With r2SCAN, we obtain for tetragonal NaGaSnS4 [I-4, no. 82] a calculated direct band gap of 2.68 eV.
With HSE06, we obtain for monoclinic Zn3(BO3)(PO4) [Cm, no. 8] a calculated direct band gap of 5.41 eV.
With HSE06, we obtain for orthorhombic PbZrO3 [Ima2, no. 46] a calculated direct band gap of 3.88 eV.
With HSE06, we obtain for trigonal Cs3Bi2Br9 [P-3m1, no. 164] a calculated direct band gap of 3.15 eV. In the lab, it shows a band gap of 2.56 eV (undoped).
With HSE06, we obtain for Ba2PdF6 [Cmce] a calculated direct band gap of 4.03 eV.
With HSE06, we obtain for trigonal Na3IrCl6 [P-31c, no. 163] a calculated direct band gap of 3.79 eV.
With r2SCAN, we obtain for monoclinic KSiHSe [C2/m, no. 12] a calculated direct band gap of 1.21 eV.
Calculations on monoclinic KBiO2 [C2/c, no. 15] with HSE06 yield a calculated direct band gap of 2.61 eV.
Calculations on AgCuZnCl4 [Cmcm] with HSE06 yield a calculated direct band gap of 3.00 eV.
With HSE06, we obtain for chalcopyrite CdSiAs2 a calculated direct band gap of 1.43 eV. Measurements on it find a band gap of 1.55 eV.
Calculations on monoclinic AgTa3O8 [C2/c, no. 15] with HSE06 yield a calculated direct band gap of 3.88 eV.
Calculations on monoclinic TlBO3 [C2/c, no. 15] with HSE06 yield a calculated direct band gap of 2.65 eV.
With HSE06, we obtain for cubic Cu3TaTe4 [P-43m, no. 215] a calculated direct band gap of 2.25 eV.
Calculations on triclinic LiIn(IO3)4 [P-1, no. 2] with HSE06+D3 yield a calculated direct band gap of 4.81 eV, a volumetric mass density of 5.18 g/cm^3 and an energy relative to competing phases of -7 meV atom⁻¹. When it is measured, the band gap is 4.27 eV (optical diffuse reflectance).
With HSE06, we obtain for Bi(IO3)2Cl [C2] a calculated direct band gap of 4.17 eV.
With HSE06, we obtain for orthorhombic Li4Ba3As4 [Immm, no. 71] a calculated direct band gap of 0.65 eV.